When lanthanum niobate (LaNbO4) in I41/amd is calculated with HSE06, the calculated smallest valence-to-conduction band gap at the same k-point is 5.836 eV. When LaNbO4 (monoclinic fergusonite, C2/c) is measured, the band gap is 4.35 eV (powder, UV-vis diffuse reflectance).
When B8P6SbAs in Amm2 is calculated with GW (G0W0@r²SCAN), the calculated smallest valence-to-conduction band gap at the same k-point is 1.841 eV.
When PbZnS2O8 in P-3 (same cell size and shape as BaZnS2O8) is calculated with r²SCAN, the calculated smallest valence-to-conduction band gap at the same k-point is 4.935 eV.
We ran HSE06 on α-germanium selenide in Pnma and found that its calculated smallest valence-to-conduction band gap at the same k-point is 1.404 eV. As measured, it has a smallest direct gap of 1.15 eV (single crystal, room-temperature absorption).
We ran r²SCAN on Cs3GeSb3 in Cm and found that its calculated smallest valence-to-conduction band gap at the same k-point is 0.198 eV.
We ran B1WC on AgGaP2SeS5 in P1 and found that its calculated smallest valence-to-conduction band gap at the same k-point is 2.346 eV.
We ran HSE06+D3 on C10H7I2NO3S in P-1 and found that its calculated smallest valence-to-conduction band gap at the same k-point is 3.533 eV.
When CsAuS2 in Cmcm is calculated with HSE06, the calculated smallest valence-to-conduction band gap at the same k-point is 2.518 eV and the harmonic average of the effective mass of holes over crystal directions is 1.107 mₑ.
When C10H4N2S2 in P21/c is calculated with DD-r²SCANH, the calculated smallest valence-to-conduction band gap at the same k-point is 3.719 eV.
When pyrochlore bismuth stannate in Fd-3m is calculated with PBEsol, the calculated smallest valence-to-conduction band gap at the same k-point is 2.901 eV.
We ran HSE06+D3 on AgNCO in Cmcm (at 6 GPa) and found that its calculated smallest valence-to-conduction band gap at the same k-point is 3.349 eV.
We ran HSE06 on Mg5ZnSSe5 in R3 and found that its calculated smallest valence-to-conduction band gap at the same k-point is 3.520 eV and its harmonic average of the effective mass of holes over crystal directions is 0.553 mₑ.
We ran HSE06 on In4Al2NP5 in Pm and found that its calculated smallest valence-to-conduction band gap at the same k-point is 0.488 eV.
We ran r²SCAN on Cu6Si2O7 in P2/c and found that its calculated smallest valence-to-conduction band gap at the same k-point is 0.670 eV.
We ran r²SCAN50 on Hf2SnSSe5 in P3m1 and found that its calculated smallest valence-to-conduction band gap at the same k-point is 3.998 eV.
When Ag2TlNbO4 in I-42m (same cell size and shape as Na2TlNbO4) is calculated with GW (G0W0@PBEsol), the calculated smallest valence-to-conduction band gap at the same k-point is 3.277 eV.
When Cu4AlGa3O8 in P1 is calculated with evGW0@PBEsol, the calculated smallest valence-to-conduction band gap at the same k-point is 1.108 eV.
When Ag6SO6 in R-3 is calculated with GW (G0W0@r²SCAN), the calculated smallest valence-to-conduction band gap at the same k-point is 1.386 eV.
We ran r²SCAN on CsRbCaH4 in Cmcm and found that its calculated smallest valence-to-conduction band gap at the same k-point is 3.564 eV.
We ran RS-DDH+SOC on xenon (Xe) in Im-3m and found that its calculated smallest valence-to-conduction band gap at the same k-point is 9.412 eV. In experiments on Xe (Fm-3m), the band gap is 9.3 eV (exciton series limit in absorption and reflection).
When C4H2N4S4 in C2/c is calculated with r²SCAN+D3(BJ), the calculated smallest valence-to-conduction band gap at the same k-point is 3.492 eV.
We ran HSE06 on Ga4Al3InAs6Sb2 in Cm (-1.2% uniaxial strain along [100]) and found that its calculated smallest valence-to-conduction band gap at the same k-point is 0.905 eV, its harmonic average of the effective mass of holes over crystal directions is 0.170 mₑ, its elastic strain energy is 1.245 meV per atom and its uniaxial stress (tension positive) is -1.265 GPa.
We ran r²SCAN0 on vacancy-ordered double perovskite Cs2TeBr6 in Fm-3m and found that its calculated smallest valence-to-conduction band gap at the same k-point is 3.804 eV.
When In2Al5P5Sb2 in R3m is calculated with r²SCAN, the calculated smallest valence-to-conduction band gap at the same k-point is 0.808 eV.